{"formula": "TaVSi2As2", "sg": "P4mm", "xc": "r2SCAN", "atomic volume [Å3/atom]": 15.2}
{"formula": "HfCoAl5", "sg": "P4/mmm, no. 123", "case": "Va_Hf^{0}, 28-atom cell, μi = μi(pure element)", "xc": "PET-OMat-S (machine-learned potential)", "formation energy [eV]": 1.78}
{"formula": "HfPd2Si2", "sg": "I4/mmm", "case": "neutral Si-on-Pd antisite, 25-atom cell, from the pure elements", "xc": "MS1", "remark": "doubtful: it includes the strain energy of another functional's geometry", "formation energy [eV]": 2.08}
{"formula": "BaLa2O4", "sg": "Cmcm", "case": "neutral Ba interstitial, 28-atom cell, from the pure elements", "xc": "HSE06", "remark": "doubtful: it includes the strain energy of another functional's geometry", "formation energy [eV]": 5.65}
{"formula": "Zr3C2Sn", "sg": "P63/mmc", "case": "neutral Zr vacancy (6-fold site), 36-atom cell, from the pure elements", "xc": "PET-MAD-S 1.6 (machine-learned potential)", "formation energy [eV]": 6.93}
{"formula": "tungsten tetraboride", "sg": "Immm, no. 71", "xc": "PBEsol", "speed of sound (shear waves, polycrystal) [km s⁻¹]": 5.378, "Debye temperature ΘD from the average sound velocity [K]": 865.0}
{"formula": "Cr3B2", "sg": "P4/mbm", "case": "neutral Cr-on-B antisite, 30-atom cell", "xc": "MVS", "density of states within about 0.4 eV of the Fermi energy [states/eV per atom]": 0.761}
{"formula": "YCo2BGe", "sg": "I4mm", "case": "(100) surface, 3.7 Å film", "xc": "HSE12", "remark": "doubtful", "density of states within about 0.2 eV of the Fermi energy [states/eV per atom]": 0.211}
{"formula": "Ti2PtCuAl2", "sg": "P-6m2, no. 187", "xc": "PET-OMAD-S (machine-learned potential)", "remark": "without LO-TO splitting", "highest Γ-point phonon frequency [1/cm]": 360}
{"formula": "Eu2Zn3In", "sg": "Cm, no. 8", "xc": "PET-OMat-S (machine-learned potential)", "VRH shear modulus G [GPa]": 19.76, "E_VRH [GPa]": 51.14, "maximum phonon frequency at Γ (simulation cell) [1/cm]": 160.9, "formation energy referenced to the Imma phases of EuIn2 and EuZn2 [meV/atom]": 5.843, "VRH Poisson's ratio": 0.294, "vL (polycrystal) [km s⁻¹]": 3.097}
{"formula": "CrSeI", "sg": "P21/m, no. 11", "case": "Sb_Se, 1 out of 8", "xc": "r2SCAN+rVV10", "remark": "doubtful", "total spin moment ms of the cell [μB]": 23, "maximum site-projected spin moment [μB]": 3.099}
{"formula": "ordered Sn0.25Ge0.75(1 0 0) slab", "sg": "C2, no. 5", "case": "4.2 Å film with H-terminated surfaces", "xc": "HISS", "remark": "doubtful: this k-mesh is coarse for a metal", "E_vac − E_CBM [eV]": 2.81}
{"formula": "Al2PAs", "sg": "C2", "xc": "r2SCAN", "lattice parameter a [Å]": 5.573, "unit-cell edge length b [Å]": 16.72, "lattice parameter c [Å]": 5.573}
{"formula": "CrSi4P4", "sg": "P1, no. 1", "xc": "PBEsol", "lattice parameter a [Å]": 4.931, "unit-cell edge length b [Å]": 5.616, "lattice parameter c [Å]": 6.155}
{"formula": "chalcopyrite zinc tin arsenide", "case": "S_As, 1 out of 16", "xc": "HSE06", "calculated widest band gap in the vicinity of the Fermi level [eV]": 0.522, "calculated HOMO-LUMO energy gap ΔEHL [eV]": 0.000, "measured": "undoped ZnSnAs2 (I-42d): band gap 0.59 eV (single crystal)"}
{"formula": "hexagonal gallium sesquisulfide", "case": "Bi_S (site 3 of 3), 1 out of 18", "xc": "PBEsol", "ΔE_sub [eV]": 2.13}